Calculated properties

compound, symmetry, case, theory, remark, computed band gap [eV], measured
zircon-type VYO₄, -, P = 1.5 GPa, DFT-HSE06, -, 4.46, "VYO4 (zircon, I41/amd) at ambient pressure: band gap 3.8 eV (single crystal, optical absorption and reflectance)"
MnTa₃S₈, R3̄m, -, PBEsol+DMFT, -, 0.00, -
Sn₂PtPdS₈, P1̄, -, HSE06+D3(BJ), -, 1.06, -
MoHgSr₂O₆, I4/m, -, DFT-HSE06, -, 2.86, -
TaRbSCl₄, C2, (010)-plane biaxial strain: -2%, DFT-HSE06, -, 3.47, -
wurtsalt ZrZnN₂, -, P = 10 GPa, DFT-r2SCAN, -, 2.49, -
ordered Hg₀.₇₅Cd₀.₂₅Se, R3m, cell parameters taken from Hg₃ZnSe₄, vdW-DF3-opt1, -, 0.00, -
VBi₂CuO₆, C2/m, cell parameters taken from CuBi₂MnO₆, HISS, "doubtful: a control may not isolate what it is meant to, or may not be quite as described", 3.07, -
PdCa₂Se, R3̄m, -, DFT-HSE06, -, 0.56, -
Al₄Hf₂La, I4/mmm, cell parameters taken from LaNb₂Al₄, HISS+SOC, -, 0.00, -
GaInSe₂Te, Cm, (001)-plane biaxial strain: -2.25%, r²SCAN+D3(BJ), -, 0.00, -
TiSnTe4, I-4, -, DFT-HSE06, -, 0.57, -
CdBi2HfO6, R3, on the lattice of MgBi2HfO6, TPSSh, -, 3.72, -
ordered GeS₀.₅Te₀.₅, Cm, -, B3PW91, -, 1.32, -
Ga2In2TeS3Se2, P1, -, WC, -, 0.94, -
ZnSc2SnN4, I-4, -, r²SCAN0+SOC, -, 4.42, -
Pb3SnO6, R-3, -, DFT-HSE06, -, 1.66, -
Ge2Sn, P4/nmm, -, vdW-DF-cx, -, 0.00, -
BiLuLi₂Te₄, P2/m, -, SCAN, -, 1.37, -
N, P42/mnm, at 2 GPa, DD-RSH-CAM, -, 13.24, "N2 (Pa-3): optical gap 8.5 eV (film, 6 K, VUV absorption)"
PbSn3Te2Se2, Cmmm, -, revTPSS, -, 0.00, -
MgSO₄, I4̄, -, DFT-HSE06, -, 7.44, -
ordered Sc₀.₅In₀.₂₅Ga₀.₂₅N, P2/m, (001)-plane biaxial strain: +2.4%, DFT-HSE06, -, 2.54, -
Cu₂Nb₃, I4/mmm, -, mBEEF, -, 0.00, -
SnNi₆Hf, P4/mmm, -, DFT (LDA), -, 0.00, -
Rb2PdH6, Fm-3m, -, MS1, -, 4.13, -
MgCd2HgTe4, Amm2, -, DFT (LDA), -, 0.42, -
Zn₂La₂AsSbO₂, P4mm, "ε_biax = +2.4% in the (001) plane, all other strains zero", DFT-HSE06, -, 0.80, -
ordered W₀.₇₅Mo₀.₂₅S₀.₅Se₁.₅, P3m1, (0001)-plane biaxial strain: +0.75%, HSE06+D3(BJ), -, 0.85, -
C, R3̄m, sheared by +1.2% between the [11̄00] and [0001] axes, GFN1-xTB (tight binding), -, 0.00, "unstrained C (phase not stated): band gap 5.5 eV (293 K, insulating carbon)"
In5P2As2Sb, I-4m2, -, DFT-HSE06, -, 0.48, -
GaAsS3Se, P1, -, DFT (LDA), -, 1.30, -